Computed values

* TiNbC2 in P4/mmm, no. 123, superlattice, 1/1 stacking: r2SCAN resistivity from phonons at 300 K (in the basal plane) 19.22 μΩ cm, resistivity from phonons at 300 K (along c) 17.16 μΩ cm, electron-phonon coupling constant λ 0.584, electrons' mean free path at 300 K 5.568 nm
* ZrWN in P3m1, no. 156, with the lattice vectors of TiWN: PBEsol resistivity from phonons at 300 K (in the basal plane) 14.80 μΩ cm, resistivity from phonons at 300 K (along c) 10.45 μΩ cm, electron-phonon coupling constant λ 0.421, electrons' mean free path at 300 K 8.668 nm
* D022 TiAl3: PBEsol resistivity from phonons at 300 K (in the basal plane) 9.652 μΩ cm, resistivity from phonons at 300 K (along c) 10.46 μΩ cm, electron-phonon coupling constant λ 0.161, electrons' mean free path at 300 K 15.43 nm; vs measured: TiAl3 (I4/mmm): resistivity = 20 μΩ cm (film, approximate value)
* beta-CoAl, -1.6% (001) biaxial strain: PBEsol resistivity from phonons at 300 K (in the basal plane) 4.577 μΩ cm, resistivity from phonons at 300 K (along c) 4.223 μΩ cm, electron-phonon coupling constant λ 0.094, electrons' mean free path at 300 K 55.62 nm; vs measured: unstrained CoAl (Pm-3m): resistivity = 14 μΩ cm (295 K); unstrained CoAl (Pm-3m): resistivity = 16.6 μΩ cm
* ScAuGe in P63mc, no. 186, -4.5% (0001) biaxial strain, out-of-plane dimension fixed: PBEsol (remark: doubtful) resistivity from phonons at 300 K (in the basal plane) 47.22 μΩ cm, resistivity from phonons at 300 K (along c) 123.2 μΩ cm, electron-phonon coupling constant λ 0.675, electrons' mean free path at 300 K 46.12 nm; vs measured: unstrained ScAuGe (P63mc): resistivity = 60 μΩ cm (polycrystal, 300 K)
* PtSb in P63/mmc, on the lattice of NiSb: PBEsol resistivity from phonons at 300 K (in the basal plane) 11.23 μΩ cm, resistivity from phonons at 300 K (along c) 15.07 μΩ cm, electron-phonon coupling constant λ 0.481, electrons' mean free path at 300 K 9.438 nm
* CaF2-type NiSi2, -0.75% uniaxial strain parallel to [001]: PBEsol resistivity from phonons at 300 K (in the basal plane) 10.99 μΩ cm, resistivity from phonons at 300 K (along c) 11.41 μΩ cm, electron-phonon coupling constant λ 0.272, electrons' mean free path at 300 K 13.30 nm; vs measured: unstrained NiSi2 (Fm-3m): resistivity = 50 μΩ cm
* hcp Sc, uniaxial ε_[0001] = -4.5%, ε⊥ = 0: r2SCAN resistivity from phonons at 300 K (in the basal plane) 67.02 μΩ cm, resistivity from phonons at 300 K (along c) 26.36 μΩ cm, electron-phonon coupling constant λ 0.580, electrons' mean free path at 300 K 2.228 nm; vs measured: unstrained Sc (P63/mmc): resistivity = 70.9 μΩ cm (in the basal plane, 295 K, handbook value); unstrained Sc (hcp, P63/mmc): resistivity = 30 μΩ cm (along c, 298 K)
* D022 NbPd3: PBEsol resistivity from phonons at 300 K (in the basal plane) 10.93 μΩ cm, resistivity from phonons at 300 K (along c) 18.36 μΩ cm, electron-phonon coupling constant λ 0.233, electrons' mean free path at 300 K 12.12 nm
* NiAs-type PtSn in P63/mmc, no. 194: PBEsol resistivity from phonons at 300 K (in the basal plane) 6.181 μΩ cm, resistivity from phonons at 300 K (along c) 14.21 μΩ cm, electron-phonon coupling constant λ 0.350, electrons' mean free path at 300 K 14.14 nm
* LaB6 in Pm-3m, no. 221, uniaxial ε_[001] = +3%, ε⊥ = 0: PBEsol resistivity from phonons at 300 K (in the basal plane) 8.316 μΩ cm, resistivity from phonons at 300 K (along c) 8.512 μΩ cm, electron-phonon coupling constant λ 0.243, electrons' mean free path at 300 K 20.07 nm; vs measured: unstrained LaB6 (CaB6-type cubic, Pm-3m): resistivity = 8.9 μΩ cm (300 K, resistivity); unstrained LaB6 (Pm-3m): resistivity = 15 μΩ cm (300 K), electron–phonon coupling constant = 0.33 (by McMillan's formula, from superconducting transition temperature)
* In in I4/mmm, no. 139, under 2 GPa: r2SCAN (remark: doubtful: it relaxed to a cell whose proportions differ from the given one's by over 8%) resistivity from phonons at 300 K (in the basal plane) 8.140 μΩ cm, resistivity from phonons at 300 K (along c) 7.505 μΩ cm, electron-phonon coupling constant λ 0.980, electrons' mean free path at 300 K 9.410 nm; vs measured: In (I4/mmm) at ambient pressure: resistivity = 8.33 μΩ cm (in the basal plane, 298 K), resistivity = 7.94 μΩ cm (along c, 298 K), electron–phonon coupling constant = 0.8 (recommended thermodynamic lambda)
* TiRu2Al in P4/mmm, no. 123: r2SCAN resistivity from phonons at 300 K (in the basal plane) 12.62 μΩ cm, resistivity from phonons at 300 K (along c) 7.821 μΩ cm, electron-phonon coupling constant λ 0.280, electrons' mean free path at 300 K 10.86 nm
* TaWSi4 in P4/mmm, no. 123: PBEsol resistivity from phonons at 300 K (in the basal plane) 11.19 μΩ cm, resistivity from phonons at 300 K (along c) 39.72 μΩ cm, electron-phonon coupling constant λ 0.183, electrons' mean free path at 300 K 15.78 nm
* hcp Re in P63/mmc: PBEsol resistivity from phonons at 300 K (in the basal plane) 14.28 μΩ cm, resistivity from phonons at 300 K (along c) 10.07 μΩ cm, electron-phonon coupling constant λ 0.675, electrons' mean free path at 300 K 5.500 nm; vs measured: resistivity = 21.02 μΩ cm (hcp, single crystal, in the basal plane, 300 K), resistivity = 17.63 μΩ cm (hcp, single crystal, along c, 300 K), electron–phonon coupling constant = 0.46 (by McMillan's formula, McMillan formula from Tc and Debye temperature)
* ordered Hf0.5Zr0.5C in I41/amd, no. 141: PBEsol resistivity from phonons at 300 K (in the basal plane) 15.40 μΩ cm, resistivity from phonons at 300 K (along c) 15.14 μΩ cm, electron-phonon coupling constant λ 0.172, electrons' mean free path at 300 K 23.21 nm